First-principles data

Measurements on unstrained Ta2O5 (Pmmm) find a volume of 12.73 Å³/atom (diffraction). With SevenNet-0 (machine-learned potential), we obtain for Ta2O5 (space group Pmmn) (-1% uniaxial strain along [001]) a volume of 14.0 Å³ per atom.
In experiments on HfN (Fm-3m), the volume is 11.53 Å³/atom (diffraction). With LDA, we obtain for HfN (space group P6₃/mmc, No. 194) a volume of 11.1 Å³ per atom.
When V4GaS8 (F-43m) is measured, the volume is 17.34 Å³/atom (diffraction). Calculations on cubic V₄GaS₈ with PBE yield a volume of 17.7 Å³ per atom.
With LDA, we obtain for Mg6SeTe5 (space group Cmmm) (+0.8% biaxial strain in the (001) plane) a volume of 25.3 Å³ per atom.
Calculations on SnSi₄C₅ (space group I-4m2, No. 119) with PBE yield a volume of 11.5 Å³ per atom.
As measured, LiCl (Fm-3m) has a volume of 17.00 Å³/atom (diffraction). With r2SCAN+SOC, we obtain for rock-salt LiCl (space group Fm-3m, No. 225) a volume of 16.7 Å³ per atom.
Experimentally, ThCr2B6 (Immm) has a volume of 9.67 Å³/atom (diffraction). With SevenNet-l3i5 (machine-learned potential), we obtain for ThCr₂B₆ (space group Immm, No. 71) a volume of 9.5 Å³ per atom.
With GFN1-xTB (tight binding), we obtain for Al4PAs2Sb (space group Pm) a volume of 22.3 Å³ per atom.